Calculated properties

Within GFN1-xTB (tight binding), monoclinic MoNbS₂Se₂ (space group Pm, #6) is found to have a cell volume per atom of 17 Å³ per atom. Within GFN1-xTB (tight binding), WMo3S8 (space group P-6m2) (+0.5% biaxial strain in the (0001) plane) (remark: doubtful: it relaxed to a cell whose proportions differ from the given one's by over 8%) is found to have a cell volume per atom of 18 Å³ per atom. Within DFT-r2SCAN, antiperovskite PbCa₃O (-1% axial strain in the [110] direction) is found to have a cell volume per atom of 23 Å³ per atom. Experimentally, unstrained PbCa3O (Pm-3m) has a volume of 22.77 Å³/atom (diffraction). Within vdW-DF-cx, tetragonal Pt₅SbPb (space group P4/mmm, #123) is found to have a cell volume per atom of 19 Å³ per atom. trigonal MoYSe₃ (space group P3m1, #156) (+1.5% axial strain in the [11-20] direction) was studied in PBE+D3(BJ), where its cell volume per atom equals 26 Å³ per atom. rock-salt LaP (space group Fm-3m) (+2.4% biaxial strain in the (001) plane) was studied in DFT-PBE, where its cell volume per atom equals 29 Å³ per atom. When unstrained LaP (Fm-3m) is measured, the volume is 27.18 Å³/atom (diffraction). Within CHGNet 0.3.0 (machine-learned potential), In2GaAlP4 (space group R3m) (at 3 GPa) is found to have a cell volume per atom of 22 Å³ per atom. orthorhombic Ga₂Fe₃Mn₃ (space group Amm2, #38) (biaxially strained by +3% in the (010) plane) was studied in SevenNet-0 (machine-learned potential), where its cell volume per atom equals 13 Å³ per atom.